Simulation summary

| formula | symmetry | case | measured | method | remark | result |
|---|---|---|---|---|---|---|
| Bi2Al4O9 | Pbam | silver substitutional on aluminum (4-fold site), 1/8 substitution | - | r2SCAN | - | calculated widest DOS gap near the Fermi level EF 2.360 eV; calculated electronic gap between occupied and empty levels 0.557 eV |
| Sr2Rh4CuSb3 | P-4m2 | neutral rhodium-site vacancy (site 3 of 3), vs. pure elements, 30 atoms/cell | - | SevenNet-l3i5 (machine-learned potential) | - | defect formation enthalpy ΔHf 0.44 eV |
| Cs4IrO4 | C2/m | - | b = 6.716, c = 6.604 Å (single crystal, X-ray diffraction, on the paper's own axes) | r2SCAN | - | lattice parameter along the a axis 10.44 angstrom; unit-cell parameter b 6.747 angstrom; unit-cell parameter c 6.732 angstrom; density 5.829 g/cm3; mean nearest-neighbor separation 2.401 angstrom; conventional unit cell angle β 108.8 ° |
| RhBiS | P2_13 | antimony substitutional on bismuth, 1/8 substitution | - | HSE06 | doubtful: it includes the strain energy of another functional's geometry | substitutional energy -0.57 eV |
| NiF4 | P-1 | - | - | N12 | - | largest local magnetic moment (spin contribution) 1.626 μ_B |
| BiFeO3 | R-3 | zinc substitutional on bismuth, 1/8 substitution | - | r2SCAN | - | total spin moment ms of the cell 0.996 μ_B; largest local magnetic moment (spin contribution) 4.035 μ_B |
| A15 Nb3Te | - | sulfur substitutional on tellurium, 1/16 substitution | - | r2SCAN | - | N(E) within ~0.4 eV of EF 0.520 states/eV per atom |
| Mg3Hf2 | R-3m | - | - | LDA | doubtful: it includes the strain energy of another functional's geometry | formation enthalpy 0.06 eV/atom |
| Na4AuCoO5 | Cmcm | - | - | r2SCAN | - | largest local magnetic moment (spin contribution) 2.805 μ_B |
| Mg3Pt12Ag | P4/mmm | lithium substitutional on magnesium (site 1 of 2), 1/6 substitution | - | PBEsol | - | substitutional energy 0.85 eV |
| GaBNP | - | neutral gallium-site vacancy in a sheet, simulation box of 32 atoms | - | r2SCAN | - | largest local magnetic moment (spin contribution) 0.453 μ_B |
| TlFeBr3 | Pnma | (001) surface plane, thickness t = 7.5 Å | - | r2SCAN | - | ionisation energy 4.90 eV |
| BaCd2 | Imma | (110) surface, 11.0 Å film | - | MS0 | doubtful: it includes the strain energy of another functional's geometry | E_surf 0.61 J/m² |
| Ag8In3 | C2/m | - | - | BEEF-vdW | doubtful: it includes the strain energy of another functional's geometry | formation enthalpy 0.00 eV/atom |
| Ca2Pd4SnGe3 | C222 | - | - | LDA | - | N(E) within ~0.4 eV of EF 0.468 states/eV per atom |
| Ba3SnN | P6_3/mmc | neutral tin-site vacancy, simulation box of 30 atoms | - | PBEsol | - | N(E) within ~0.4 eV of EF 0.676 states/eV per atom |
| CaCuBi | Pnma | (010) surface plane, thickness t = 11.5 Å | - | HISS | doubtful: it includes the strain energy of another functional's geometry | E_surf 0.70 J/m² |
| KNaCd2Sb2 | P-3m1 | (11-20) surface plane, thickness t = 9.6 Å | - | HSE06 | - | mean nearest-neighbor separation 3.010 angstrom; slab thickness between the outermost nuclei 7.695 angstrom; closest atom–atom distance 2.818 angstrom |
| CoPd5 | Cmmm | (100) surface, 7.6 Å film | - | LDA | doubtful | spin polarisation in the vicinity of the Fermi level -51.84 % |
| Y4HfN5 | I4/m | - | - | PET-OMAD-S (machine-learned potential) | - | elastic constant C44 133.4 GPa; Poisson's ratio (Hill) 0.216; polycrystalline longitudinal sound velocity 7.217 km/s; transverse sound velocity vt of the polycrystalline aggregate 4.345 km/s; Debye temperature derived from elastic moduli 600.4 K |
| Pt2Se3Te | - | neutral platinum-site vacancy (next to 5 Se and 1 Te) in a sheet, simulation box of 24 atoms | - | HSE06+D3(BJ) | - | calculated widest DOS gap near the Fermi level EF 0.203 eV; calculated electronic gap between occupied and empty levels 0.000 eV |
| In7GaSe8 | - | 2D slab | - | HISS | doubtful | ionisation energy 6.69 eV |
| Li2FeBr4 | Cmmm | neutral Li vacancy, 28-atom cell, from the pure elements | - | PBEsol | - | defect formation enthalpy ΔHf 2.08 eV |
| Ag3Cu2Al3 | P3m1 | (11-20) surface plane, thickness t = 4.3 Å | - | PBEsol | - | E_surf 1.20 J/m² |